Computed values

Task: estimate the hybrid DFT (HSE06) result for yttrium gallium nitride (YGa₃N₄) (space group Pmm2, no. 25) (remark: without LO-TO splitting).
Answer: maximum zone-center phonon frequency (no LO-TO splitting) 704 cm^-1

Q: What does DFT (r2SCAN) give for chalcopyrite zinc germanium arsenide (space group I4̄2d, no. 122) (biaxially strained by +1.2% in the (110) plane) (remark: without LO-TO splitting)?
A: The maximum zone-center phonon frequency (no LO-TO splitting) is 268 cm^-1.
When unstrained ZnGeAs2 (I-42d) is measured, the highest zone-centre phonon is 276 cm⁻¹ (room-temperature micro-Raman).